First-principles data

* AlInN2 [R-3m]: rev-vdW-DF2 ΔHf -0.5 eV atom⁻¹
* Zn4SSe2Te [Pmm2]: DFT-PBE (remark: doubtful: it includes the strain energy of another functional's geometry) ΔHf -0.6 eV atom⁻¹
* RhCu2Al3 [Fmm2]: DFT-PBE (remark: doubtful: it includes the strain energy of another functional's geometry) ΔHf -0.3 eV atom⁻¹
* K3As [P6_3/mmc]: PET-OMAD-S+D3(BJ) (machine-learned potential) ΔHf -0.4 eV atom⁻¹; vs experiment: formation enthalpy -190 kJ/mol (298 K, thermochemical tables)